DFT results

According to r2SCANh, Li9In2N5 in #2 has a theoretical energy band gap of 2.3 eV.
According to hybrid DFT (HSE06), AlPaBr8 in #6 has a theoretical energy band gap of 3.2 eV.
According to hybrid DFT (HSE06), GeS in #62 has a theoretical energy band gap of 1.1 eV. Experimentally, GeS (orthorhombic, Pnma) has a band gap of 1.8 eV.
According to hybrid DFT (HSE06), Pr2GaIrO6 in #14 (remark: 4f levels left out) has a theoretical energy band gap of 3.2 eV.
According to hybrid DFT (HSE06), RuSi2 in #64 has a theoretical energy band gap of 1.1 eV.
According to hybrid DFT (HSE06), Y2Al25N27 in F222 has a theoretical energy band gap of 3.7 eV.
According to hybrid DFT (HSE06), Co8Mn7CrS16 in #81 has a theoretical energy band gap of 1.4 eV.
According to hybrid DFT (HSE06), TlLu3V4O16 in #115 has a theoretical energy band gap of 3.7 eV.
At the hybrid DFT (HSE06) level, Zr2O3(OH)2 in #14 shows a theoretical energy band gap of 5.6 eV.
At the hybrid DFT (HSE06) level, HgCrO4 in Cmcm shows a theoretical energy band gap of 2.7 eV.
At the hybrid DFT (HSE06) level, SrPdO3 in #62 shows a theoretical energy band gap of 1.3 eV.
According to r2SCAN+rVV10, Zn3(SeH)2Se2 in #43 has a theoretical energy band gap of 2.4 eV.
At the DFT (r2SCAN) level, β-SiB3 shows a theoretical energy band gap of 1.5 eV. In experiments on SiB3 (Imma), the band gap is 2.0 eV (diffuse reflectance).
According to hybrid DFT (HSE06), MgCd5Sn6As12 in #5 has a theoretical energy band gap of 0.4 eV.
At the r2SCAN+rVV10 level, Pb2SnGeTe4 in #6 shows a theoretical energy band gap of 0.4 eV.
According to G0W0 with spin-orbit coupling, β-SbO2 has a theoretical energy band gap of 4.2 eV. When SbO2 (Pna21) is measured, the band gap is 3.26 eV (powder, UV-vis absorption at room temperature).
According to DFT (r2SCAN), MoRu7 in #187 has a theoretical energy band gap of 0.0 eV.
According to HSE06+D3, TaRe7Te8Se8Cl32 in P1 has a theoretical energy band gap of 1.4 eV.
According to hybrid DFT (HSE06), Tl2BaCdBr2F4 in #129 has a theoretical energy band gap of 3.5 eV.
At the hybrid DFT (HSE06) level, Cd11Zn4AlPTe15 in #8 shows a theoretical energy band gap of 1.6 eV.
At the hybrid DFT (HSE06) level, CsZr2(AsO4)3 in #167 shows a theoretical energy band gap of 6.7 eV.
At the hybrid DFT (HSE06) level, Cu12Zn6ZrGe5Se24 in #5 shows a theoretical energy band gap of 1.0 eV.
According to DFT (r2SCAN), Zr5Al13Ge2 in #87 has a theoretical energy band gap of 0.0 eV.
At the r2SCAN+rVV10 level, CuGeSbTe in #156 shows a theoretical energy band gap of 0.0 eV.